Relaxed structures from a DFT study of Y on C's site in SiC (F-43m)

They can include metastable forms and reference structures, such as a clean host or a free molecule. Learned potentials proposed many of the starting structures, and made any amorphous part.

A periodic cell (C35Si36Y, charge +2, atomic moments summing to 0.7 μB), relaxed in r2SCAN with forces of up to 0.10 eV/Å left:
72
Lattice="0 -4.3567 8.7134 8.7134 0 4.3567 -4.3567 8.7134 0" pbc="T T T"
C -1.154 3.343 1.016
Y 1.151 1.138 2.008
Si -2.269 4.439 2.148
Si 0.099 6.46 2.146
Si -0.576 2.807 2.648
Si 2.771 -0.63 2.658
C -1.085 5.447 3.246
C 3.269 5.439 3.243
C 1.078 -1.088 3.297
C -1.092 1.127 3.28
C 3.301 1.056 3.299
C 1.113 3.289 3.293
C 1.129 7.612 3.253
Si 6.524 2.184 4.324
Si 4.352 4.361 4.325
Si 2.207 6.533 4.343
Si -0.009 0.02 4.413
Si 4.432 -0.024 4.413
Si 2.209 2.192 4.423
Si 0.01 4.398 4.415
Si -2.169 6.503 4.42
C 1.099 1.107 5.444
C 3.292 3.284 5.443
C 1.123 5.468 5.439
C 5.404 5.497 5.413
C 3.272 7.655 5.431
C 3.286 -1.093 5.468
C 5.476 1.113 5.458
C -1.085 3.271 5.455
C -3.278 5.43 5.453
Si -0.018 -2.164 6.503
Si 2.195 0.02 6.52
Si 6.544 0.018 6.529
Si 0.003 2.193 6.54
Si 4.361 2.186 6.535
Si -2.172 4.349 6.528
Si 2.194 4.368 6.53
Si 0.041 6.543 6.529
Si 4.336 6.558 6.518
C 1.069 -1.054 7.55
C 5.463 -1.075 7.612
C -1.095 1.093 7.597
C 3.279 1.09 7.609
C -3.264 3.245 7.574
C 1.108 3.27 7.606
C 5.423 3.287 7.616
C -1.044 5.427 7.561
C 3.271 5.464 7.612
Si 2.216 -2.143 8.521
Si 6.534 -2.17 8.691
Si 0.003 0.014 8.666
Si 4.357 -0.011 8.686
Si -2.189 2.175 8.675
Si 2.198 2.18 8.685
Si 0.021 4.362 8.679
Si 4.339 4.37 8.705
Si 6.479 2.202 8.764
C -1.021 3.201 9.73
C 5.445 -3.271 9.77
C 3.26 -1.128 9.778
C 7.606 -1.08 9.781
C 1.131 1.044 9.761
C 5.421 1.073 9.795
C 3.267 3.264 9.783
Si 2.177 4.357 10.848
Si 4.373 -2.198 10.86
Si 2.205 -0.009 10.862
Si 6.524 0.003 10.88
Si 4.347 2.168 10.864
C 7.586 -3.244 11.919
C 5.43 -1.095 11.956
Si 4.317 4.345 12.925

A periodic cell (C35Si36Y, atomic moments summing to 0.5 μB), relaxed in r2SCAN with forces of up to 0.30 eV/Å left:
72
Lattice="0 -4.3567 8.7134 8.7134 0 4.3567 -4.3567 8.7134 0" pbc="T T T"
C -1.135 3.331 1.012
Y 1.312 1.292 1.917
Si -2.237 4.413 2.17
Si 0.075 6.485 2.166
Si 2.755 -0.591 2.649
Si -0.58 2.754 2.655
C 3.277 5.424 3.242
C 1.068 -1.09 3.268
C -1.085 1.07 3.269
C 3.326 1.09 3.307
C 1.109 3.31 3.308
C -1.088 5.451 3.256
C 1.148 7.601 3.252
Si 6.547 2.167 4.329
Si 4.368 4.358 4.33
Si 2.195 6.502 4.341
Si 4.327 8.701 4.341
Si 0.011 0.014 4.372
Si 4.421 -0.04 4.382
Si 2.207 2.198 4.416
Si -0.026 4.375 4.4
Si -2.162 6.519 4.395
C 1.104 1.109 5.434
C 3.299 3.278 5.442
C -3.27 5.433 5.446
C 1.104 5.44 5.431
C 5.426 5.48 5.421
C 3.22 7.572 5.427
C 3.287 -1.093 5.468
C 5.482 1.093 5.452
C -1.097 3.253 5.469
Si -0.013 -2.179 6.511
Si 2.199 0.023 6.508
Si 6.554 -0.016 6.515
Si -0.001 2.182 6.536
Si 4.371 2.174 6.532
Si -2.184 4.338 6.536
Si 2.193 4.361 6.525
Si 0.04 6.532 6.513
Si 4.333 6.547 6.506
C 1.072 -1.034 7.525
C -1.024 5.415 7.532
C 5.455 -1.092 7.611
C -1.091 1.084 7.6
C 3.281 1.085 7.609
C -3.275 3.243 7.591
C 1.113 3.257 7.603
C 5.408 3.28 7.614
C 3.272 5.451 7.614
Si 2.245 -2.123 8.47
Si 6.538 -2.176 8.691
Si 0.011 0.007 8.669
Si 4.361 -0.019 8.691
Si -2.186 2.181 8.675
Si 2.199 2.173 8.691
Si 6.504 2.194 8.73
Si 0.021 4.355 8.671
Si 4.343 4.36 8.707
C -1.019 3.209 9.722
C 5.449 -3.285 9.776
C 3.268 -1.123 9.782
C 7.621 -1.089 9.776
C 1.123 1.052 9.771
C 5.429 1.075 9.79
C 3.268 3.256 9.787
Si 4.391 -2.189 10.864
Si 2.201 -0.002 10.869
Si 6.536 -0.001 10.871
Si 4.358 2.173 10.877
Si 2.196 4.347 10.872
C 7.605 -3.264 11.935
C 5.451 -1.097 11.963
